{"formula": "rhombohedral SrSnZr2O6", "sg": "R3", "case": "at 8 GPa", "xc": "DD-r²SCANH", "computed smallest direct gap [eV]": 4.535}
{"formula": "YZrTaO6", "sg": "P-31c", "xc": "r²SCAN", "computed smallest direct gap [eV]": 4.588}
{"formula": "monoclinic MgHg3S4", "sg": "C2/m", "case": "on the lattice of MgHg3Se4", "xc": "SG4", "computed smallest direct gap [eV]": 0.942}
{"formula": "Cs5AuO2Se", "sg": "P4/mmm", "case": "on the lattice of Cs5AuO2Te", "xc": "HSE06", "computed smallest direct gap [eV]": 2.248, "median energy of the optical transitions [eV]": 7.314}
{"formula": "orthorhombic GaAlPSb", "sg": "Pmc21", "case": "on the lattice of GaAlAsSb", "xc": "N12-SX", "computed smallest direct gap [eV]": 0.891}
{"formula": "B6As5Sb", "sg": "Cm", "case": "+2% biaxial strain in the (001) plane, other dimensions held", "xc": "r²SCAN", "computed smallest direct gap [eV]": 1.241}
{"formula": "chalcopyrite MgGeAs2", "case": "at 0.5 GPa", "xc": "GGA-PBEsol", "computed smallest direct gap [eV]": 0.725}
{"formula": "tetragonal SrCuTeF", "sg": "P4/nmm", "xc": "GW (G0W0 from r²SCAN)", "computed smallest direct gap [eV]": 2.417}
{"formula": "trigonal Zr2HfS2Se4", "sg": "P3m1", "case": "+1.5% biaxial strain in the (0001) plane, other dimensions held", "xc": "rev-vdW-DF2", "computed smallest direct gap [eV]": 0.936}
{"formula": "monoclinic In2O3", "sg": "C2/m", "case": "-1.5% biaxial strain in the (001) plane", "xc": "GW (G0W0 from r²SCAN)", "computed smallest direct gap [eV]": 1.884, "experiment": "unstrained In2O3 (cubic bixbyite, Ia-3): band gap = 2.7 eV (single crystal, photoemission)"}
{"formula": "C6H4Br2O2Te", "sg": "Pc", "xc": "HSE06+D3", "computed smallest direct gap [eV]": 3.196}
{"formula": "orthorhombic BaCu2TiS4", "sg": "I222", "case": "at 1.5 GPa", "xc": "evGW@r²SCAN", "computed smallest direct gap [eV]": 2.148}
{"formula": "trigonal Ca3HfMn2O9", "sg": "P-3m1", "case": "on the lattice of Sr3HfMn2O9", "xc": "SCAN0", "computed smallest direct gap [eV]": 4.400, "largest spin moment on one atom [μB]": 2.870}
{"formula": "monoclinic C31H19N3", "sg": "Cc", "case": "-0.5% biaxial strain in the (001) plane", "xc": "HSE06+D3(BJ)", "computed smallest direct gap [eV]": 3.152}
{"formula": "monoclinic Al2Te2S3", "sg": "C2/m", "case": "on the lattice of Ga2Te2S3", "xc": "r²SCAN+rVV10", "computed smallest direct gap [eV]": 1.223}
{"formula": "trigonal Ba2PbTe3", "sg": "P-3m1", "case": "+2% biaxial strain in the (0001) plane", "xc": "r²SCAN", "computed smallest direct gap [eV]": 1.878}
{"formula": "tetragonal Ca4Zr3O10", "sg": "I4/mmm", "case": "at 6 GPa", "xc": "vdW-DF2", "computed smallest direct gap [eV]": 3.634}
{"formula": "rhombohedral CB4Cl6O", "sg": "R3m", "case": "+3% shear strain between [0001] and [11-20]", "xc": "HSE06+D3", "computed smallest direct gap [eV]": 5.465, "energy relative to the unstrained cell [meV/atom]": 0.151, "shear stress [GPa]": 0.071}
{"formula": "triclinic C30H12O4", "sg": "P-1", "case": "at 6 GPa", "xc": "HSE06+D3(BJ)", "computed smallest direct gap [eV]": 1.674, "experiment": "C30H12O4 (P-1): optical gap = 2.2 eV (film, UV-vis absorption onset)"}
{"formula": "rhombohedral Zn2LaBiO6", "sg": "R-3", "xc": "DD-r²SCANH", "computed smallest direct gap [eV]": 4.227}
{"formula": "orthorhombic C16H8S3", "sg": "P212121", "xc": "PBE0-1/3", "computed smallest direct gap [eV]": 4.936}
{"formula": "orthorhombic Cs3RbOI2", "sg": "Immm", "case": "-1% biaxial strain in the (001) plane", "xc": "HSE06", "computed smallest direct gap [eV]": 1.948, "energy relative to the unstrained cell [meV/atom]": 0.712, "mean in-plane stress, positive in tension [GPa]": -0.234}
{"formula": "monoclinic RbSc5Te8", "sg": "C2/m", "xc": "SOGGA11", "computed smallest direct gap [eV]": 0.619}
{"formula": "cubic BeZn3Se4", "sg": "P-43m", "xc": "HSE06", "computed smallest direct gap [eV]": 2.924, "hole mass (harmonic mean over directions) [m_e]": 0.341}